DFT results

ordered Ga0.5Al0.5Sb in R3m, rhombohedral, Zn_Al, 1/7 substitution by DFT-PBEsol -> unit-cell parameter a 4.317 Å, length of lattice vector c 21.31 Å, average distance from the impurity site to the 4 nearest atoms 2.599 Å, relative change in volume per atom -0.603 %
NaAu2 in Fd-3m, cubic, Ag_Au, 1/16 substitution by DFT-PBE -> unit-cell parameter a 7.940 Å, average distance from the impurity site to the 6 nearest atoms 2.801 Å, relative change in volume per atom 0.138 %
NiAs-type AuSn, Ge_Sn, 1/16 substitution by DFT-PBEsol -> unit-cell parameter a 4.314 Å, length of lattice vector c 5.539 Å, average distance from the impurity site to the 6 nearest atoms 2.773 Å, relative change in volume per atom -0.910 %
HfSnO4 in Cmmm, orthorhombic, N_O (next to 2 Hf and 1 Sn), doped with 6.25% nitrogen and biaxially strained by -0.8% in the (010) plane (tetragonal {110}) by DFT-PBEsol -> unit-cell parameter a 6.720 Å, cell parameter along the b axis 6.851 Å, length of lattice vector c 3.169 Å, average distance from the impurity site to the 3 nearest atoms 2.098 Å, relative change in volume per atom 0.127 %
In5AlP4As2 in P3m1, trigonal, Te_As (next to 4 In), 1/8 substitution by DFT-r2SCAN -> unit-cell parameter a 4.190 Å, length of lattice vector c 20.60 Å, average distance from the impurity site to the 4 nearest atoms 2.856 Å, relative change in volume per atom 1.648 %
zinc-blende AlP in F-43m, cubic by DFT-PBEsol -> unit-cell parameter a 5.477 Å [observed: a = 5.451 Å (cubic)]
LaCoCuSi2 in I-4m2, tetragonal, Mn_Co, 1/5 substitution by DFT-PBEsol -> unit-cell parameter a 4.084 Å, length of lattice vector c 9.773 Å, average distance from the impurity site to the 4 nearest atoms 2.450 Å, relative change in volume per atom 1.028 %
ordered PbS0.5Se0.5 in R-3m, rhombohedral by DFT-r2SCAN -> unit-cell parameter a 4.297 Å, length of lattice vector c 21.05 Å
tetragonal ZrAl3 by DFT-PBE -> unit-cell parameter a 4.013 Å, length of lattice vector c 17.35 Å, density ρ 4.092 g/cm^3, mean nearest-neighbour distance 2.839 Å, min. internuclear distance 2.838 Å [observed: a = 4.01, c = 17.32 Å (tetragonal), density = 4.1 g/cm³ (tetragonal)]
MgCuO2 in P21/m, monoclinic, In_Cu (site 2 of 2), 1/8 substitution by DFT-r2SCAN -> unit-cell parameter a 7.456 Å, cell parameter along the b axis 2.896 Å, length of lattice vector c 7.470 Å, average distance from the impurity site to the 4 nearest atoms 2.126 Å, relative change in volume per atom 0.810 %
ottemannite Sn2S3 by DFT-PBEsol -> unit-cell parameter a 8.775 Å, cell parameter along the b axis 3.780 Å, length of lattice vector c 13.79 Å, density ρ 4.843 g/cm^3, mean nearest-neighbour distance 2.562 Å, min. internuclear distance 2.501 Å [observed: a = 8.864, b = 3.747, c = 14.02 Å (diffraction, on the paper's own axes), density = 4.87 g/cm³ (ottemannite, synthetic)]
Zr3CN2 in P-3m1, trigonal by DFT-PBEsol -> unit-cell parameter a 3.251 Å, length of lattice vector c 15.88 Å
TiO2 in Pnma by DFT-PBEsol -> unit-cell parameter a 5.896 Å, cell parameter along the b axis 3.712 Å, length of lattice vector c 9.011 Å
wurtzite MgTe in P63mc, hexagonal by DFT-PBEsol -> unit-cell parameter a 4.562 Å, length of lattice vector c 7.416 Å [observed: a = 4.53, c = 7.35 Å (wurtzite)]
Si3C in P-4m2, tetragonal, Ga_Si (next to 4 Si), (001)-oriented, in-plane biaxial strain of +1.2%, 1 of 24 sites doped by DFT-PBEsol -> unit-cell parameter a 3.454 Å, length of lattice vector c 5.006 Å, average distance from the impurity site to the 4 nearest atoms 2.333 Å, relative change in volume per atom 0.893 %
lanarkite (Pb2SO5), In_Pb (5-fold site), In doping level: 12.5% by DFT-r2SCAN -> unit-cell parameter a 13.73 Å, cell parameter along the b axis 5.692 Å, length of lattice vector c 7.036 Å, average distance from the impurity site to the 5 nearest atoms 2.435 Å, relative change in volume per atom -0.863 %
Cu2H2OS in Pm, As substituting for S, under +0.8% of biaxial strain in the (001) plane (on the ordered crystal's own axes), 1 in 4 by DFT-PBE -> unit-cell parameter a 4.328 Å, cell parameter along the b axis 3.790 Å, length of lattice vector c 4.407 Å, d_avg (doped site to nearest atom) 1.561 Å, relative change in volume per atom 1.234 %
VMoN2 in P-6m2 by DFT-PBEsol -> unit-cell parameter a 2.778 Å, length of lattice vector c 10.91 Å
B2 YZn in Pm-3m, Hg substituting for Zn, 1 in 16 by DFT-PBEsol -> unit-cell parameter a 3.526 Å, average distance from the impurity site to the 8 nearest atoms 3.113 Å, relative change in volume per atom 1.260 %
zinc-blende ZnS by DFT-PBEsol -> unit-cell parameter a 5.361 Å [observed: a = 5.41 Å (quoted from Landolt-Börnstein)]
Cu2In2SeS3 in C2, monoclinic, Ni_Cu, 1/8 substitution by DFT-PBEsol -> unit-cell parameter a 12.46 Å, cell parameter along the b axis 5.549 Å, length of lattice vector c 5.542 Å, average distance from the impurity site to the 4 nearest atoms 2.240 Å, relative change in volume per atom -0.402 %
YSc4N5 in I4/m, tetragonal by DFT-PBEsol -> unit-cell parameter a 7.198 Å, length of lattice vector c 4.571 Å, density ρ 4.751 g/cm^3, mean nearest-neighbour distance 2.214 Å, average distance from Sc to its 6 nearest neighbors 2.269 Å
WMo2CrN4 in P3m1 by DFT-PBE (remark: doubtful) -> unit-cell parameter a 2.818 Å, length of lattice vector c 11.22 Å
silver subfluoride (Ag2F) in P-3m1, trigonal by DFT-PBEsol -> unit-cell parameter a 2.941 Å, length of lattice vector c 5.735 Å, density ρ 9.070 g/cm^3, mean nearest-neighbour distance 2.451 Å, min. internuclear distance 2.451 Å [observed: a = 2.99, c = 5.71 Å (CdI2 type (C6)), density = 8.57 g/cm³]
LaScAl2O6 in Imm2 by DFT-r2SCAN -> unit-cell parameter a 5.300 Å, cell parameter along the b axis 7.415 Å, length of lattice vector c 5.227 Å
Au2ZnSiO4 in P-3m1, trigonal by DFT-PBE -> unit-cell parameter a 2.836 Å, length of lattice vector c 16.60 Å
ordered GaAs0.5Sb0.5 in R3m, rhombohedral, Si_Sb (site 2 of 2), 1/8 substitution by DFT-r2SCAN -> unit-cell parameter a 4.135 Å, length of lattice vector c 40.91 Å, average distance from the impurity site to the 4 nearest atoms 2.392 Å, relative change in volume per atom -2.138 %
fcc Co, Zn_Co, 1/27 substitution by DFT-PBEsol -> unit-cell parameter a 3.473 Å, average distance from the impurity site to the 12 nearest atoms 2.498 Å, relative change in volume per atom 0.650 %
TiSnS4 in Imma, orthorhombic by DFT-PBE -> unit-cell parameter a 6.982 Å, cell parameter along the b axis 7.424 Å, length of lattice vector c 10.38 Å, density ρ 3.641 g/cm^3, mean nearest-neighbour distance 2.482 Å, average distance from Ti to its 6 nearest neighbors 2.461 Å
AsSbSe3 in Pnma, orthorhombic, Sn_Sb, 1/8 substitution by rVV10 -> unit-cell parameter a 13.06 Å, cell parameter along the b axis 3.932 Å, length of lattice vector c 10.60 Å, average distance from the impurity site to the 5 nearest atoms 2.987 Å, relative change in volume per atom -0.453 %
2H-Au, Cd_Au, 1/36 substitution by DFT-PBEsol -> unit-cell parameter a 2.880 Å, length of lattice vector c 4.829 Å, average distance from the impurity site to the 12 nearest atoms 2.902 Å, relative change in volume per atom 0.153 %
CuAuSn in I4/mmm, tetragonal by DFT-PBE -> unit-cell parameter a 4.169 Å, length of lattice vector c 12.96 Å, density ρ 11.19 g/cm^3, mean nearest-neighbour distance 2.714 Å, min. internuclear distance 2.682 Å